## Sn2FeTaO6 in P4/mmm
DFT (PBEsol) results
energy of formation: -1.71 eV/atom

## NbSiC2 in R3m
PET-OMAD-S (machine-learned potential) results
energy of formation: 0.10 eV/atom

## PbZnSSe in P3m1
PET-MAD-S 1.6 (machine-learned potential) results
energy of formation: -0.65 eV/atom

## Ga3NPAs in P3m1
DFT-LDA results
energy of formation: -0.24 eV/atom

## Ge2InSbTe5 in R3m
revTPSS results
remark: doubtful: it includes the strain energy of another functional's geometry
energy of formation: -0.15 eV/atom

## KNa2AuO2 in Imm2
vdW-DF-C09 results
energy of formation: -0.93 eV/atom

## MoSeTe in P-6m2
r²SCAN+D3(BJ) results
energy of formation: -0.50 eV/atom

## AuGaNCl in R3m
PET-OMAD-S (machine-learned potential) results
energy of formation: 0.09 eV/atom

## wurtzite SiGe in P63mc
AM05 results
energy of formation: 0.03 eV/atom

## Hg2SSe in Cm
DFT (PBEsol) results
energy of formation: -0.18 eV/atom

## CoNiRuSi6 in Imm2
revPBE results
remark: doubtful: it includes the strain energy of another functional's geometry
energy of formation: -0.34 eV/atom

## germanium monosulfide (GeS) in Fm-3m
DFT (PBE) results
remark: doubtful: it includes the strain energy of another functional's geometry
energy of formation: -0.22 eV/atom
lab value: GeS (Pnma): formation enthalpy -69 kJ/mol, or -0.358 eV/atom (298 K)

## MoP in P-6m2
BLYP results
energy of formation: -0.51 eV/atom

## potassium tetrachloropalladate (K2PdCl4) in P4/mmm
PET-OMat-S+D3(BJ) (machine-learned potential) results
energy of formation: -1.62 eV/atom
lab value: formation enthalpy -1110 kJ/mol (298.15 K, National Bureau of Standards selected thermochemical value)

## MgCu in P4mm
vdW-DF2 results
energy of formation: -0.13 eV/atom

## vanadium monosulfide (VS) in Cmcm
DFT (PBEsol) results
energy of formation: -1.04 eV/atom
lab value: VS (B8, P63/mmc): formation enthalpy -188 kJ/mol (298 K)